Calculated properties

Within r2SCAN, bismuth aluminum telluride (BiAlTe₃) (P2₁/m, no. 11) is found to have an average volume per atom of 38 Å^3/atom. Within PBEsol, titanium chromium copper telluride (Ti₂Cr₂CuTe₈) (Imm2, no. 44) is found to have an average volume per atom of 25 Å^3/atom. Within MACE-MPA-0 (machine-learned potential), TiPd7 (I4/mmm) is found to have an average volume per atom of 15 Å^3/atom. Within PET-MAD-S 1.6 (machine-learned potential), TaRh₃ intermetallic (P6₃/mmc, no. 194) is found to have an average volume per atom of 14 Å^3/atom. Experimentally, TaRh3 (Pm-3m) has a volume of 14.38 Å³/atom (diffraction). Within MACE-MPA-0 (machine-learned potential), ZrNi₂Cu₃ intermetallic (Cmmm, no. 65) is found to have an average volume per atom of 13 Å^3/atom. SiGe8C (Cm) was studied in PBEsol, where its average volume per atom equals 20 Å^3/atom. ordered Si₀.₅Sn₀.₅ (Pmna, no. 53) was studied in r2SCAN, where its average volume per atom equals 27 Å^3/atom. Within r2SCAN, Sc₂Ti₂Ge₂N (I4/mmm, no. 139) is found to have an average volume per atom of 16 Å^3/atom. Within PET-OMat-S (machine-learned potential), zirconium platinum germanide (Zr₂PtGe₂) (P4/mbm, no. 127) is found to have an average volume per atom of 18 Å^3/atom. Nb₂VW₉ intermetallic (Immm, no. 71) was studied in PBEsol, where its average volume per atom equals 16 Å^3/atom. Li5Y3 (Amm2) was studied in HSE03 (remark: doubtful), where its average volume per atom equals 26 Å^3/atom. Within MACE-MPA-0+D3(BJ) (machine-learned potential), ordered Sc₀.₃₇₅Ga₀.₆₂₅N (I4̄m2, no. 119) is found to have an average volume per atom of 12 Å^3/atom. cesium rubidium scandium sulfide (CsRb₃Sc₄S₈) (R3m, no. 160) was studied in PBEsol, where its average volume per atom equals 24 Å^3/atom. magnesium nickel oxide (MgNiO₃) (R3̄, no. 148) was studied in r2SCAN+rVV10, where its average volume per atom equals 9 Å^3/atom. Ta₂V₂Si₄As₃P (I4mm, no. 107) was studied in HSE06, where its average volume per atom equals 15 Å^3/atom. Within PBEsol, ScSeS (P2₁, no. 4) is found to have an average volume per atom of 20 Å^3/atom. Within PET-MAD-S 1.6 (machine-learned potential), Ta₃Cd₂ intermetallic (I4/mmm, no. 139) (remark: doubtful: it relaxed to a cell whose proportions differ from the given one's by over 8%) is found to have an average volume per atom of 19 Å^3/atom. Within r2SCAN+rVV10, Mo4S2Te3Se3 (Pm) is found to have an average volume per atom of 22 Å^3/atom. Within r2SCAN+D3(BJ), HfZrV2Se8 (C2/m) is found to have an average volume per atom of 23 Å^3/atom. Within GFN1-xTB (tight binding), boron nitride (Fmm2, no. 42) is found to have an average volume per atom of 9 Å^3/atom. Experiment gives BN (F-43m) a volume of 5.91 Å³/atom (diffraction). Within PBEsol, ytterbium cobalt oxide (YbCoO₃) (Pnma, no. 62) is found to have an average volume per atom of 10 Å^3/atom. Measurements on it find a volume of 10.06 Å³/atom (diffraction). Ag₄Ga₄Se₇S (P1, no. 1) was studied in SevenNet-0 (machine-learned potential), where its average volume per atom equals 25 Å^3/atom. Au₃Cu₇ intermetallic (C2/m, no. 12) was studied in EAM (force field), where its average volume per atom equals 13 Å^3/atom. Zr₃Ni₄As₂Sb₂ (I4̄2m, no. 121) was studied in GAM, where its average volume per atom equals 19 Å^3/atom. NbCoNi₃Ag intermetallic (R3m, no. 160) was studied in PET-OMat-S (machine-learned potential), where its average volume per atom equals 13 Å^3/atom. Within r2SCAN, Al₇P₄Sb₃ (R3, no. 146) is found to have an average volume per atom of 24 Å^3/atom. Au₁₂ZnCu₃ intermetallic (Im3̄m, no. 229) was studied in SG4, where its average volume per atom equals 16 Å^3/atom. Within MACE-MPA-0 (machine-learned potential), cesium lead oxide (Cs₂PbO₂) (P1̄, no. 2) is found to have an average volume per atom of 30 Å^3/atom. RhCo₂Ni intermetallic (P4mm, no. 99) was studied in r2SCAN, where its average volume per atom equals 12 Å^3/atom. BaSrCa₄P₂Sb₂ (I4mm, no. 107) was studied in HSE06, where its average volume per atom equals 37 Å^3/atom. Within PBEsol, ZnAl₂SiN₄ (I4̄2m, no. 121) (remark: doubtful: it relaxed to a cell whose proportions differ from the given one's by over 8%) is found to have an average volume per atom of 10 Å^3/atom. palladium indium antimonide (Pd₃In₂Sb) (Cmcm, no. 63) was studied in PET-OMat-S (machine-learned potential), where its average volume per atom equals 21 Å^3/atom.